Formula  Symmetry  Case  Method  Remark  Result  lab value
rhombohedral PbSiAs2  R3m  lattice fixed to that of PbSiSb2  PW91  -  density of states within about 0.2 eV of the Fermi level 0.553 states/eV per atom; mean Fermi velocity 6.071 10⁵ m/s  -
AlAg  C2/m  -  optB88-vdW  -  density of states within about 0.2 eV of the Fermi level 0.372 states/eV per atom; mean Fermi velocity 9.550 10⁵ m/s  -
rhombohedral Hf2Ti2VN5  R-3m  -  PBE  -  density of states within about 0.2 eV of the Fermi level 0.471 states/eV per atom  -
hexagonal TiReGe  P-62m  +1% [11-20] uniaxial strain  PBE  doubtful: the k-mesh, or the interpolation on it, may be too coarse  density of states within about 0.2 eV of the Fermi level 0.237 states/eV per atom  -
orthorhombic NiCu  Pmmn  -  rSCAN  -  density of states within about 0.2 eV of the Fermi level 0.900 states/eV per atom; mean Fermi velocity 2.615 10⁵ m/s; spin polarisation near the Fermi level -59.67 %; largest spin moment on one atom 0.432 μB  -
Sn2Pb3Si3  R3m  -  PBEsol  -  density of states within about 0.2 eV of the Fermi level 0.125 states/eV per atom  -
hexagonal WN  P63/mmc  -4.5% isotropic strain within the (0001) plane  LDA  -  density of states within about 0.2 eV of the Fermi level 0.371 states/eV per atom  -
cubic ZrGe  Fm-3m  -  PBE  -  density of states within about 0.2 eV of the Fermi level 0.247 states/eV per atom; mean Fermi velocity 4.702 10⁵ m/s; shear modulus (Hill average) 46.48 GPa; Young's modulus (Hill average) 122.2 GPa; elastic constant C11 259.8 GPa; elastic constant C12 35.11 GPa  -
antiperovskite La3InC  -  -  PBE  -  density of states within about 0.2 eV of the Fermi level 0.722 states/eV per atom  -
orthorhombic HfMnSi2  Pmn21  -  PW91  -  density of states within about 0.2 eV of the Fermi level 0.389 states/eV per atom; spin polarisation near the Fermi level 50.94 %; largest spin moment on one atom 1.140 μB  -
hexagonal Pt4GeV  P-6m2  -1.2% isotropic strain within the (0001) plane  r²SCAN  doubtful: the average over energy may be far from the value at the Fermi level itself, and can even change the other way  density of states within about 0.2 eV of the Fermi level 0.786 states/eV per atom  -
cubic BaNbO3  -  -3% isotropic strain within the (001) plane  PBEsol  -  density of states within about 0.2 eV of the Fermi level 0.230 states/eV per atom; energy relative to the unstrained cell 33.88 meV/atom; mean in-plane stress, positive in tension -14.17 GPa  -
tetragonal In4NP2Sb  P-4m2  +6.75% [001]/[100] shear strain  r²SCAN  doubtful  density of states within about 0.2 eV of the Fermi level 0.035 states/eV per atom  -
rhombohedral NiPt  R-3m  -  PBEsol  -  density of states within about 0.2 eV of the Fermi level 1.493 states/eV per atom; mean Fermi velocity 3.270 10⁵ m/s; spin polarisation near the Fermi level -63.23 %; largest spin moment on one atom 0.755 μB  Ni0.5Pt0.5 (alloy, Fm-3m): ordered moment = 0.28 μB (for Ni, magnetic diffuse neutron scattering)
trigonal AuBSe2  P3m1  -1.5% isotropic strain within the (0001) plane  rSCAN  -  density of states within about 0.2 eV of the Fermi level 0.237 states/eV per atom  -
cubic Zr3Cu  Pm-3m  -1.5% [111] uniaxial strain  r²SCAN  -  density of states within about 0.2 eV of the Fermi level 1.208 states/eV per atom; mean Fermi velocity 2.844 10⁵ m/s; energy relative to the unstrained cell 0.894 meV/atom; uniaxial stress, positive in tension -0.996 GPa  -
monoclinic Ag3Pd3Sn2  Pm  -  PBEsol  -  density of states within about 0.2 eV of the Fermi level 0.357 states/eV per atom  -
monoclinic Co2InSn  P21  at a pressure of 4 GPa  PW91  -  density of states within about 0.2 eV of the Fermi level 0.698 states/eV per atom; spin polarisation near the Fermi level -57.29 %; largest spin moment on one atom 0.690 μB  -
1T-TaSe2  -  -  r2SCAN+rVV10  -  density of states within about 0.2 eV of the Fermi level 0.518 states/eV per atom; mean Fermi velocity 5.205 10⁵ m/s  -
cubic LiOsPb2O6  Fm-3m  -  PBE  -  density of states within about 0.2 eV of the Fermi level 0.330 states/eV per atom  -
B2 CuTi  Pm-3m  -  PBE  -  density of states within about 0.2 eV of the Fermi level 1.923 states/eV per atom; mean Fermi velocity 1.930 10⁵ m/s  -
La2FeVO6  P4/mmm  -  PBE+U  -  density of states within about 0.2 eV of the Fermi level 0.168 states/eV per atom; spin polarisation near the Fermi level 50.57 %; largest spin moment on one atom 4.364 μB  -
hexagonal NbWO4  P-6m2  +1% isotropic strain within the (0001) plane  PBE+D3(BJ)  -  density of states within about 0.2 eV of the Fermi level 0.430 states/eV per atom; energy relative to the unstrained cell 4.409 meV/atom; mean in-plane stress, positive in tension 5.952 GPa  -
hcp Al  P63/mmc  -  rSCAN  -  density of states within about 0.2 eV of the Fermi level 0.384 states/eV per atom; mean Fermi velocity 15.34 10⁵ m/s  -
NbSiC2  P3m1  +2% biaxial strain in the (0001) plane  r²SCAN  -  density of states within about 0.2 eV of the Fermi level 0.279 states/eV per atom; energy relative to the unstrained cell 10.88 meV/atom; mean in-plane stress, positive in tension 7.101 GPa  -
Ni4GeSi3  R3  -3.6% biaxial strain in the (0001) plane, other dimensions held  r²SCAN  -  density of states within about 0.2 eV of the Fermi level 0.295 states/eV per atom; energy relative to the unstrained cell 43.88 meV/atom; mean in-plane stress, positive in tension -18.61 GPa  -
orthorhombic ordered NbAs0.5P0.5  Imm2  -  LDA  -  density of states within about 0.2 eV of the Fermi level 0.171 states/eV per atom  -
tetragonal TiNbO4  P-4m2  -  PBE  -  density of states within about 0.2 eV of the Fermi level 0.705 states/eV per atom; spin polarisation near the Fermi level 84.04 %; largest spin moment on one atom 0.462 μB  -
tetragonal HfCoNiSi2  I-4m2  +1.2% isotropic strain within the (001) plane  PBEsol  -  density of states within about 0.2 eV of the Fermi level 0.794 states/eV per atom; energy relative to the unstrained cell 2.861 meV/atom; mean in-plane stress, positive in tension 2.872 GPa  -
V3B4  Immm  -0.8% biaxial strain in the (001) plane  LDA  -  density of states within about 0.2 eV of the Fermi level 0.382 states/eV per atom; energy relative to the unstrained cell 2.326 meV/atom; mean in-plane stress, positive in tension -6.005 GPa  -
tetragonal HfTa2Nb2N5  I4/mmm  -  r²SCAN  -  density of states within about 0.2 eV of the Fermi level 0.314 states/eV per atom  -
orthorhombic VWN2  Pmm2  -  PBE  -  density of states within about 0.2 eV of the Fermi level 0.490 states/eV per atom  -